DFT (r2SCAN) gives SrIn2O4 [Pnma] (-1.6% biaxial strain in the (001) plane) a calculated band gap E_g of 2.75 eV. In the lab, unstrained SrIn2O4 (orthorhombic, Pnma) shows a band gap of 3.67 eV (powder, diffuse reflectance).
BEEF-vdW predicts that Ga2 In1 N4 Sc1 [No. 156] has a calculated band gap E_g of 1.06 eV.
hybrid DFT (HSE06) predicts that S1 Se1 Zn2 [No. 115] (4 + 4 superlattice) has a calculated band gap E_g of 2.70 eV.
DFT (LDA) gives In4GaP3Sb2 [R3m] (+0.8% biaxial strain in the (11-20) plane) a calculated band gap E_g of 0.00 eV.
HISS predicts that H4 Na1 Po4 Rb3 [No. 44] (remark: doubtful) has a calculated band gap E_g of 0.69 eV.
WC gives La1 Pt2 Si2 [No. 139] a calculated band gap E_g of 0.00 eV. As measured, La1 Pt2 Si2 (P4/nmm) has a band gap of 0 eV (a metal, no gap).
hybrid DFT (HSE06) gives Se2 Ti1 [No. 14] a calculated band gap E_g of 0.54 eV. Measurements on Se2 Ti1 (1T, normal state (1x1x1), P-3m1) find a band gap of 0.08 eV (300 K, ARPES).
hybrid DFT (HSE06) predicts that As3 Sr1 [No. 12] (on the lattice of SrP3) has a calculated band gap E_g of 0.43 eV.